KAl2F7 [Cmmm, orthorhombic] / DD-r2SCANH+SOC / calculated electronic band gap 12.93 eV
TiHf2O6 [P-31m, trigonal] / DFT (r2SCAN) / mass per unit volume 8.019 g/cm^3 / average nearest-neighbor distance 2.024 Å / lattice parameter a 5.243 Å / unit-cell parameter c 4.356 Å / average Hf-site bond length (6 nearest neighbors) 2.085 Å
Sr2IrH5 [I4mm, tetragonal] / DFT (r2SCAN) (remark: without LO-TO splitting) / highest phonon wavenumber at q = 0 (without LO–TO splitting) 1989 cm^-1
IrSnSe4 [P-1] / HSE06+D3(BJ) / calculated electronic band gap 0.00 eV
Au4Se4IBr3 [P1, triclinic] / DFT-PBEsol / ΔH_f -0.16 eV/atom
C15 NbCr2 [Fd-3m, cubic] / PET-OMAD-S (machine-learned potential) / G_VRH 20.43 GPa / Hill-averaged Young's modulus 59.02 GPa / elastic modulus C11 208.0 GPa / elastic modulus C12 163.2 GPa / elastic modulus C44 19.20 GPa / Poisson's ratio ν_H in the Hill approximation 0.445; vs lab value: shear modulus 79.6 GPa (experiment quoted from Chu et al. 1995), Young's modulus 220 GPa (Laves), Poisson's ratio 0.34 (experiment quoted from Chu et al. 1995)
InAl2GaP2Sb2 [Pm, monoclinic] / HISS / m_e* 0.19 m₀
Cs2LiAlCl6 [Fm-3m, cubic], +2.25% isotropic strain within the (111) plane / PET-OMAD-S+D3(BJ) (machine-learned potential) / volume per atom 24.3 Å^3/atom
K2PBr5 [C2] / DFT (r2SCAN) / calculated direct band gap 2.347 eV
Y6Co4NiPd [I4/mmm, tetragonal], +2.4% strain applied along the [100] axis / HISS / density of electronic states g(E) within roughly 0.4 eV on either side of the Fermi level 0.465 states/eV per atom / spin polarization ratio near the Fermi energy 13.26 % / max. atomic spin moment m_s 1.647 Bohr magnetons / E_strain 4.427 meV atom⁻¹ / uniaxial tensile stress (negative in compression) 2.666 GPa
TaWSi2C4 [P3m1, trigonal] / r2SCAN+SOC / density of electronic states g(E) within roughly 0.2 eV on either side of the Fermi level 0.297 states/eV per atom
RbCrTeS [Cm, monoclinic] / HLE16 / net spin moment 0.75 Bohr magnetons per atom
ZrNbSn [I4/mmm] / r2SCAN+D3(BJ)-ATM / volume per atom 21.0 Å^3/atom
Ga2AlAs3 [P3m1, trigonal], at 1 GPa / DFT (r2SCAN) / volume per atom 22.5 Å^3/atom
V3Zn4 [P6/mmm, hexagonal] / r2SCAN+SOC / ΔH_f 0.16 eV/atom
wurtzite CdSe [P63mc], -0.5% biaxial strain in the (11-20) plane / vdW-DF2 / E_strain 0.373 meV atom⁻¹ / mean in-plane stress σ_∥ (positive = tensile) -0.275 GPa
LaFe2In2B [P4/mmm, tetragonal] / hybrid DFT (HSE06) / volume per atom 17.0 Å^3/atom
VNb3C2N2 [P3m1, trigonal] / DFT (r2SCAN) / electron-phonon resistivity at 300 K 39.2 micro-ohm cm
NbRh2Al3 [P4/mmm], +2% biaxial strain in the (001) plane, other dimensions held / hybrid DFT (HSE06) / calculated electronic band gap 0.00 eV
Sn2Pt2S7Te [Cm], +5.4% shear strain between [001] and [010] / HSEsol / calculated direct band gap 1.319 eV
half-Heusler TaIrGe / SevenNet-l3i5 (machine-learned potential) / ΔH_f -0.56 eV/atom
In4N3As [P3m1, trigonal], -1.2% strain applied along the [0001] axis / PET-OMat-S (machine-learned potential) / volume per atom 18.8 Å^3/atom
BaSr3Mg2As4 [Cm, monoclinic], +1.5% strain applied along the [001] axis / hybrid DFT (HSE06) / calculated electronic band gap 1.64 eV
fluorite-type CoSi2, -1% strain applied along the [111] axis / DFT-PBEsol / density of electronic states g(E) within roughly 0.2 eV on either side of the Fermi level 0.341 states/eV per atom / average Fermi velocity 7.494 10⁵ m/s / direction-averaged Drude plasma frequency 6.445 eV / Drude plasma frequency for light polarized in the basal plane 6.418 eV / unscreened plasma frequency along c 6.500 eV / directionally averaged resistivity–mean free path product 9.313 10⁻¹⁶ Ω m²; vs lab value: unstrained CoSi2 (Fm-3m): plasma energy 5.8 eV (optical)
InGaAsSb [R3m] / r2SCAN+D3(BJ) / ΔH_f -0.20 eV/atom
SrIn2O4 [Pnma, orthorhombic], [001] axis strained by +2.4%, remaining dimensions unchanged / DFT-PBEsol (remark: without LO-TO splitting) / highest phonon wavenumber at q = 0 (without LO–TO splitting) 553 cm^-1
Ga3AlPSb3 [R3m, rhombohedral] / DFT-PBEsol / Θ_D (elastic) 280.8 K
MgCdHgZnTe4 [Pm] / DFT (r2SCAN) (remark: without LO-TO splitting) / highest phonon wavenumber at q = 0 (without LO–TO splitting) 249 cm^-1
laitakarite (Bi4Se3), -3% strain applied along the [1-100] axis / HSE06+D3(BJ) / calculated electronic band gap 0.00 eV
Sc2ZnSiO6 [R3, rhombohedral] / hybrid DFT (HSE06) / calculated electronic band gap 5.76 eV
K3Zn2F7 [I4/mmm] / DFT-PBEsol / volume per atom 14.5 Å^3/atom; vs lab value: volume 14.60 Å³/atom (diffraction)
MgTaCu2 [P4/mmm, tetragonal] / DFT-PBEsol / Θ_D (elastic) 313.7 K